[PBEsol] trigonal O6SnV2 (space group P-31m, No. 162), (11-20) slab, 4.9 Å film: highest spin moment of any atom = 0.000 Bohr magnetons
[optB88-vdW+U+SOC] K2MnF5 (space group P4/mmm) (remark: not the ground state): highest spin moment of any atom = 3.829 Bohr magnetons, largest single-atom μ_orb (magnitude) = 0.034 Bohr magnetons
[HISS] cubic Fr2H6Pd (space group Fm-3m, No. 225), Va(H)^0, 36-atom cell (remark: doubtful: differences from other cells or methods may come from unequal k-meshes, smearings or other settings): highest spin moment of any atom = 0.224 Bohr magnetons
[LDA+U] cubic F6FeY (space group Fm-3m, No. 225), (001) slab, 8.2 Å film: highest spin moment of any atom = 4.295 Bohr magnetons
[LDA] monoclinic O7V2Y2 (space group C2/m, No. 12): highest spin moment of any atom = 1.035 Bohr magnetons
[MS1] rhombohedral AgAsNi2O6 (space group R3, No. 146): highest spin moment of any atom = 1.675 Bohr magnetons
[r2SCAN+D3(BJ)-ATM] rhombohedral Ca4IrO6 (space group R-3c, No. 167): highest spin moment of any atom = 0.508 Bohr magnetons [experimental value: ordered moment = 0.42 μB (for Ir, 4 K, neutron powder diffraction)]
[HSE12] CdHg4Te5 (space group I-4), Sb substituting for Te (next to 4 Hg), 1 in 15: highest spin moment of any atom = 0.234 Bohr magnetons
[PBEsol+U] spinel nickel germanate: highest spin moment of any atom = 1.712 Bohr magnetons [experimental value: ordered moment = 2.2 μB (spinel, for Ni, neutron diffraction)]
[HSE12] orthorhombic BiFeO4 (space group Cmmm, No. 65), O(i)^0, 24-atom cell: highest spin moment of any atom = 4.226 Bohr magnetons
[HSE06] trigonal Fe2Ni7 (space group P-31m, No. 162), (0001) slab, 12.0 Å film: highest spin moment of any atom = 3.286 Bohr magnetons
[LDA+U] CoC4N2H4Cl2, 2D sheet: highest spin moment of any atom = 2.603 Bohr magnetons
[LDA] orthorhombic CuK2Se4V (space group Fddd, No. 70), (100) slab, 5.5 Å film: highest spin moment of any atom = 2.612 Bohr magnetons
[HISS] tetragonal F8Fe2Mn (space group I-42m, No. 121), (101) slab, 8.7 Å film (remark: not the ground state): highest spin moment of any atom = 4.409 Bohr magnetons
[LDA] rhombohedral Cl6GeMnTl2 (space group R-3, No. 148) (remark: not the ground state): highest spin moment of any atom = 4.693 Bohr magnetons
[PBEsol] monoclinic As3O16PSc2V2 (space group Cm, No. 8): highest spin moment of any atom = 1.393 Bohr magnetons, mixing energy relative to ScVP2O8 and ScVAs2O8 in the C2/m structure = 5.084 meV/atom
[LDA] cubic H6K2Mn (space group Fm-3m, No. 225), (110) slab, 11.4 Å film: highest spin moment of any atom = 2.998 Bohr magnetons
[HSEsol] trigonal Co2Rh7 (space group P-31m, No. 162), Va(Rh)^0 (next to 2 Co and 10 Rh), 27-atom cell (remark: not the ground state): highest spin moment of any atom = 2.451 Bohr magnetons
[r2SCAN] rhombohedral Al5As4In2P3 (space group R3m, No. 160), Si(P) (next to 4 Al), 1 in 9: highest spin moment of any atom = 0.169 Bohr magnetons
[PBEsol] rhombohedral GdOPZn (space group R-3m, No. 166), (11-20) slab, 9.7 Å film: highest spin moment of any atom = 6.834 Bohr magnetons
[BEEF-vdW] In2Ge2O7 (space group Fd-3m), Ru substituting for Ge, 1 in 8 (remark: doubtful: differences from other cells or methods may come from unequal k-meshes, smearings or other settings): highest spin moment of any atom = 1.497 Bohr magnetons
[r2SCAN] tetragonal Cs3IrO4 (space group I4/mmm, No. 139): highest spin moment of any atom = 0.786 Bohr magnetons
[r2SCAN] monoclinic strontium orthogermanate (Sr2GeO4) (space group P2_1/c, No. 14), Bi(Sr) (8-fold site), 1 in 8 (remark: doubtful: differences from other cells or methods may come from unequal k-meshes, smearings or other settings): highest spin moment of any atom = 0.236 Bohr magnetons
[PBEsol] KOsF6 (space group R-3), (11-20) surface, 3.8 Å film: highest spin moment of any atom = 2.076 Bohr magnetons
[r2SCAN] CsCrVCl6 (space group P312): highest spin moment of any atom = 2.967 Bohr magnetons
[HSE06] orthorhombic cerium gallate (CeGaO3) (space group Pnma, No. 62), (001) slab, 5.4 Å film: highest spin moment of any atom = 0.980 Bohr magnetons
[r2SCAN+D3(BJ)] triclinic AgCN4H4 (space group P-1, No. 2), Va(H)^0 (site 3 of 4), 40-atom cell (remark: doubtful: differences from other cells or methods may come from unequal k-meshes, smearings or other settings): highest spin moment of any atom = 0.204 Bohr magnetons
[HSE06] wolframite-type MgWO4 (space group P2/c), Re substituting for W, 1 in 4 (remark: doubtful: two programs disagree under PBEsol): highest spin moment of any atom = 0.477 Bohr magnetons
[PBEsol] NaMgCuF6 (space group P312), (11-20) surface, 7.7 Å film: highest spin moment of any atom = 1.108 Bohr magnetons
[r2SCAN+rVV10] trigonal BiCl6CsMn (space group P312, No. 149), (11-20) slab, 6.8 Å film: highest spin moment of any atom = 4.403 Bohr magnetons
[r2SCAN] cubic perovskite strontium metasilicate, Sr(Si)^0, 40-atom cell: highest spin moment of any atom = 0.110 Bohr magnetons
[PBEsol+U] glaserite-type ErK3O8V2 (space group P-3m1, No. 164): highest spin moment of any atom = 2.947 Bohr magnetons